Simulation summary

Formula & Space group & System & experiment & Method & Remark & Result \\
\hline
BVO4 & I-4 & -0.8% uniaxial strain along [110] & - & PBEsol & - & static dielectric constant ε$_{0}$ 7.3 \\
Pb$_{2}$SnTiO$_{6}$ & #38 & - & - & PBE & doubtful: it includes the strain energy of another functional's geometry & ΔE$_{f}$ -1.79 eV/atom \\
VSiC$_{2}$ & #156 & - & - & r2SCAN+rVV10 & - & near-Fermi-level density of states (DOS, window half-width ≈ 0.2 eV) 0.364 states/eV per atom \\
Mg$_{3}$HgSe$_{4}$ & #6 & - & - & PBEsol & - & mean distance between the magnesium site and the 4 closest atoms 2.573 Å \\
Cu3Ag3Sn2 & P4mm & - & - & PET-OMAD-S (machine-learned potential) & - & c$_{11}$ 103.9 GPa; c$_{12}$ 104.0 GPa; c$_{13}$ 91.19 GPa; c$_{33}$ 117.0 GPa; c$_{44}$ 33.84 GPa \\
Na2HCl & R-3m & +1% biaxial strain in the (10-10) plane, other dimensions held & - & PBE & without LO-TO splitting & top zone-centre optical mode 637 cm⁻¹ \\
BaSe & Fm-3m & on the lattice of BaTe & - & PBE & - & mean nearest-neighbour (NN) spacing 3.544 Å; mean distance between the selenium site and the 6 closest atoms 3.544 Å \\
Mg2CdZnS4 & Pm & +2.25% biaxial strain in the (010) plane & - & PBEsol & - & V/N 22.8 Å3/atom \\
indium(I) iodide (InI) & - & isolated sheet & - & MACE-MPA-0 (machine-learned potential) & - & lowest Γ-point phonon frequency excluding acoustic modes (imaginary reported as negative) 25.65 cm⁻¹ \\
Sr$_{2}$CaMoO$_{6}$ & #225 & at 4 GPa & Sr2CaMoO6 (P21/c) at ambient pressure: volume 13.79 Å³/atom (diffraction) & PBEsol & - & V/N 13.5 Å3/atom \\
FePtNi$_{2}$ & #25 & - & - & PBEsol & - & near-Fermi-level density of states (DOS, window half-width ≈ 0.4 eV) 0.942 states/eV per atom; electron spin polarization in an energy window around E$_{F}$ -52.99 %; maximum site-projected spin moment 3.030 μB \\
MgZn$_{5}$O$_{6}$ & #21 & +3% strain applied along the [001] axis & - & SevenNet-0 (machine-learned potential) & - & elastic strain energy 1.864 meV atom⁻¹; uniaxial tensile stress (negative in compression) 1.717 GPa \\
CoFe & #221 & - & volume 11.66 Å³/atom (diffraction) & PBEsol & - & V/N 10.9 Å3/atom \\
TaVWN$_{3}$ & #38 & at 1.5 GPa & - & LDA & - & near-Fermi-level density of states (DOS, window half-width ≈ 0.2 eV) 0.406 states/eV per atom \\
RuCu$_{2}$Al$_{6}$ & #65 & - & - & PBE & - & V/N 16.6 Å3/atom \\
PtPdSi$_{2}$ & #31 & - & - & LDA & - & near-Fermi-level density of states (DOS, window half-width ≈ 0.4 eV) 0.252 states/eV per atom; total energy with respect to the P21/m-ordered phase 2.923 meV atom⁻¹ \\